Simulation summary

ordered In$_{0.75}$Ga$_{0.25}$Se [P3m1, No. 156], +0.5% biaxial strain in the (11-20) plane by PBE+D3(BJ) -> a 3.975 angstrom, unit-cell parameter c 16.68 angstrom, density 5.332 g/cm3, mean nearest-neighbor separation 2.618 angstrom, smallest first-neighbour distance of selenium 2.539 angstrom, distance from Se to its farthest first-shell neighbor 2.649 angstrom
LaYO3 [C2/m], -2% biaxial strain in the (001) plane by DFT-PBEsol -> volume per atom 14.3 Å^3/atom
CrMoB$_{8}$ [C2/m, No. 12] by PET-OMat-S (machine-learned potential) -> lowest Γ-point phonon frequency excluding acoustic modes (imaginary reported as negative) 228.2 cm⁻¹
lithium metaaluminate (LiAlO$_{2}$) [P6$_{3}$/mmc, No. 194] by DFT-PBE -> formation enthalpy -2.53 eV atom⁻¹; vs experimental value: LiAlO2 (phase not stated): formation enthalpy -1188.7 kJ/mol (298 K)
MgCd$_{2}$Zn$_{2}$Te$_{5}$ [Imm2, No. 44], -1% biaxial strain in the (001) plane by DFT (LDA) -> electron effective mass m* 0.09 m_e
InGaAl2O6 [Cm] by GLLB-SC (remark: doubtful) -> directionally averaged hole effective mass (harmonic mean) 1.474 m_e
Sn$_{2}$Ti$_{2}$S$_{7}$Se [P3m1, No. 156] by PET-OMat-S+D3(BJ) (machine-learned potential) -> volume per atom 20.9 Å^3/atom
tetragonal thallium indium telluride by optB88-vdW (remark: without LO-TO splitting) -> maximum zone-center phonon frequency (no LO-TO splitting) 174 cm⁻¹
AlGa3InSb5 [Pm, No. 6] by DFT-PBEsol -> volume per atom 30.0 Å^3/atom
face-centered cubic tantalum metal by PBEsol+SOC -> calculated bandgap 0.00 eV; vs experimental value: Ta (Im-3m): band gap 0 eV (a metal, no gap)
CeOS [F$\bar{4}$3m, No. 216] by DFT-PBEsol (remark: doubtful: the cell is unstable against strain in DFT) -> elastic tensor component C$_{11}$ 186.2 GPa, elastic tensor component C$_{12}$ 71.95 GPa, elastic tensor component C$_{44}$ -178.5 GPa
YCuOS [Pmm2, No. 25] by MACE-MPA-0 (machine-learned potential) (remark: without LO-TO splitting) -> maximum zone-center phonon frequency (no LO-TO splitting) 411 cm⁻¹
SnGe$_{2}$SiO$_{8}$ [C2, No. 5] by PBE+D3(BJ) -> calculated direct gap E$_{g}$,dir 3.007 eV
gold (Au) by DFT-r2SCAN -> electronic density of states near the Fermi level (within about 0.2 eV) 0.269 states/eV per atom, Fermi velocity averaged over the Fermi surface 14.16 10⁵ m/s
CdNiCl4, sheet by DFT-HSE06 -> calculated bandgap 4.43 eV
Ruddlesden-Popper Sr$_{2}$ZrO$_{4}$ by HSE06@PBE -> calculated bandgap 5.12 eV
WZ indium(III) phosphide by HSE06+D3(BJ) -> calculated bandgap 1.32 eV; vs experimental value: InP (P63mc): band gap 1.42 eV (nanostructure, 300 K, photoluminescence)
K$_{3}$TeF [Pm$\bar{3}$m, No. 221], -1.2% biaxial strain in the (001) plane by PET-OMat-S (machine-learned potential) -> total energy per atom referenced to zero strain 1.282 meV atom⁻¹, direction-averaged in-plane stress σ$_{ip}$ (positive for tension) -0.583 GPa
TiW3 [P2/m], -1.5% uniaxial strain along [001] by DFT-PBE -> volume per atom 15.9 Å^3/atom
MoO3, sheet, +1.5% biaxial strain in its plane by DFT-HSE06 -> calculated direct gap E$_{g}$,dir 4.134 eV
ZrSi3C4 [P3m1] by DFT-r2SCAN -> directionally averaged hole effective mass (harmonic mean) 0.259 m_e
W$_{2}$MoN$_{3}$ [R32, No. 155], R32 order with 58% unlike pairs by MACE-MPA-0 (machine-learned potential) -> K$_{0}$ 460 GPa
lithium bismuthate (LiBiO$_{3}$) [R$\bar{3}$c, No. 167], on the lattice of LiNbO3 by DFT-r2SCAN -> mean nearest-neighbor separation 1.841 angstrom, mean Bi-site bond distance (CN = 6) 2.046 angstrom
HgSb3 [Pm-3m], on the lattice of HgBi3 by PBE+SOC (remark: doubtful) -> Fermi velocity averaged over the Fermi surface 4.708 10⁵ m/s
InGa$_{3}$AlP$_{5}$ [R3m, No. 160] by HSE03 -> calculated direct gap E$_{g}$,dir 1.895 eV
CrNi$_{3}$ [I4/mmm, No. 139], at 6 GPa by PW91 -> electronic density of states near the Fermi level (within about 0.2 eV) 0.904 states/eV per atom, Fermi velocity averaged over the Fermi surface 2.593 10⁵ m/s, electron spin polarization in an energy window around E$_{F}$ 33.36 %, maximum atom-resolved spin moment 1.158 μ_B
W3ReSe8 [P-6m2, hexagonal] by PBE+D3(BJ) (remark: doubtful: the average over energy may be far from the value at the Fermi level itself, and can even change the other way) -> electronic density of states near the Fermi level (within about 0.4 eV) 0.246 states/eV per atom
Na$_{2}$TaNbO$_{6}$ [R3, No. 146] by DFT-PBE -> lowest Γ-point phonon frequency excluding acoustic modes (imaginary reported as negative) 64.23 cm⁻¹
Sn$_{3}$Si$_{5}$C$_{4}$Ge$_{4}$ [P3m1, No. 156], at 2.5 GPa by DFT-r2SCAN -> a 3.624 angstrom, unit-cell parameter c 24.36 angstrom, density 5.004 g/cm3, mean nearest-neighbor separation 2.152 angstrom, smallest first-neighbour distance of carbon 1.880 angstrom, distance from C to its farthest first-shell neighbor 2.214 angstrom
cadmium(II) telluride (CdTe) by r2SCAN+D4 -> polycrystalline shear modulus in the Voigt-Reuss-Hill approximation 13.89 GPa, aggregate Young's modulus Y (VRH) 37.54 GPa, elastic tensor component C$_{11}$ 53.03 GPa, elastic tensor component C$_{12}$ 36.66 GPa, elastic tensor component C$_{44}$ 19.80 GPa; vs experimental value: shear modulus 13.9 GPa (polycrystal), Young's modulus 36.5 GPa, C11 53.3 GPa (zinc blende), C12 36.5 GPa (single crystal, 293 K, ultrasonic), C44 19.9 GPa (cubic, single crystal)
2H-zinc(II) sulfide, +1% biaxial strain in the (10-10) plane by PET-OMat-S (machine-learned potential) -> total energy per atom referenced to zero strain 1.631 meV atom⁻¹, direction-averaged in-plane stress σ$_{ip}$ (positive for tension) 1.295 GPa
Pb3S2Se [P-3m1], -3% biaxial strain in the (0001) plane by DFT-PBEsol -> calculated bandgap 0.00 eV